We ran HSE06@PBE on a neutral Al-on-In antisite in InAlO3 [R32] (40-atom cell) and found that its calculated max. energy gap near EF is 4.331 eV and its calculated ε(lowest unoccupied) − ε(highest occupied) is 4.331 eV.

When the (11-20) surface of CdZnSSe [R3m] (6.1 Å film) is calculated with PBE0@PBE, the calculated minimum direct band gap is 3.533 eV. As measured, Cd0.5Zn0.5S0.5Se0.5 (wurtzite, P63mc) has a band gap of 2.43 eV (film, 300 K, optical transmission).

When GeSiCSn [P3m1] is calculated with PBEsol, the D(E) averaged from about 0.4 eV below to about 0.4 eV above EF is 0.172 states/eV per atom.

We ran PBE+D3(BJ) on BiVP2Br2 [Pm, No. 6] and found that its a is 5.758 Å, its b lattice parameter is 3.664 Å and its c lattice constant is 6.771 Å.

When a sheet of VOCl [Pmmn] (1 layer) is calculated with LDA, the D(E) averaged from about 0.2 eV below to about 0.2 eV above EF is 0.965 states/eV per atom, the electron spin polarization in an energy window around EF is 100 % and the highest spin moment of any atom is 2.104 μB.

When a sheet of BiSbTe3 [R3m] (2 layers) is calculated with PBE+rVV10L (remark: doubtful), the ionization energy is 5.0 eV.

We ran PBE on the BeZnO2(110) surface [I-42d, No. 122] (9.1 Å thin film) and found that its EA is 3.6 eV.

We ran MACE-MPA-0 (machine-learned potential) on the (100) face of YAP (YAlO3) (10.7 Å thin film) and found that its surface energy per unit area is 1.3 J/m2.

We ran PET-MAD-S 1.6 (machine-learned potential) on Hg2MgS2Se [I-4m2, No. 119] and found that its atomic volume is 26 Å3/atom.

When ZrSnSe4 [P2/m, No. 10] is calculated with LDA (remark: doubtful: it includes the strain energy of another functional's geometry), the ΔHf is -0.8 eV/atom.

When Ca_La in LaB6 [Pm-3m, No. 221] (1/4 substitution) is calculated with r2SCAN (remark: doubtful), the ΔE_sub is 1.0 eV.

When Al_Ge in TiTaSiGe [Pmm2, No. 25] (25% Al substitution) is calculated with rev-vdW-DF2, the D(E) averaged from about 0.4 eV below to about 0.4 eV above EF is 0.517 states/eV per atom.

When As_Te (3-fold site) in a sheet of GeIn2Te4 (1/16 substitution) is calculated with r2SCAN, the a is 4.224 Å, the thickness between the outermost atoms is 10.85 Å, the average distance from the impurity site to the 3 nearest atoms is 2.641 Å and the change in the in-plane area per atom is -1.414 %.

When the (111) surface of vacancy-ordered double perovskite Cs2TeCl6 [Fm-3m] (6.0 Å film) is calculated with r2SCAN, the average nearest-neighbor distance ⟨dNN⟩ is 2.791 Å, the vertical distance between the film's topmost and bottommost nuclei is 2.920 Å and the shortest interatomic distance d_min is 2.561 Å.

We ran PBEsol on C_P in a sheet of Ge2PBr (biaxial ε∥ = +2%, doping level 1 in 8) and found that its a is 3.805 Å, its b lattice parameter is 4.505 Å, its thickness between the outermost atoms is 8.343 Å, its average distance from the impurity site to the 4 nearest atoms is 2.049 Å and its change in the in-plane area per atom is 0.000 %.

When GeSb2SeTe3 [R3m, No. 160] is calculated with rVV10 (remark: doubtful: the gap is so narrow that the bands may be inverted), the average electron effective mass is 0.12 mₑ.